Computed values

GeSe, 2D sheet, ε_biax = +2.25% in plane; PET-OMat-S (machine-learned potential) (remark: doubtful: it relaxed to a cell whose proportions differ from the given one's by over 8%); frequency of the lowest Γ-point optical mode (negative values denote imaginary frequencies) 22.23 cm^-1
TaNb in P21/m; DFT-PBEsol; atomic volume 18 Å^3/atom
tetragonal SrHfNi2Sb4 in P4mm, No. 99, at a pressure of 2 GPa; DFT-PBE; atomic volume 22 Å^3/atom
monoclinic KH2PO3S in Cm, No. 8, (010)-plane biaxial strain: +1%; DFT-PBEsol (remark: without LO-TO splitting); top zone-centre optical mode 2274 cm^-1
rhombohedral Sc4InN5 in R-3m, No. 166, (0001)-plane biaxial strain: +0.8%; BLYP; elastic strain energy 1.764 meV atom⁻¹; average in-plane stress (tensile positive) 3.264 GPa
hexagonal diamond Si in P63/mmc, No. 194, uniaxially strained by +1.6% along [0001]; rSCAN; harmonic average of the effective mass of holes over crystal directions 0.260 m₀; elastic strain energy 3.387 meV atom⁻¹; uniaxial stress σ (positive in tension) 3.365 GPa [observed: unstrained Si (Fd-3m): hole mass = 0.55 m_e (density-of-states)]
hexagonal WS2 in P63/mmc, No. 194, (0001)-plane biaxial strain: +1.2%; GW (G₀W₀@LDA); computed bandgap energy 1.3 eV [observed: unstrained WS2 (layer-type, P63/mmc): band gap = 1.35 eV]
NaCl-type CdSe; WC; atomic volume 22 Å^3/atom [observed: CdSe (P63mc): volume = 28.05 Å³/atom (diffraction)]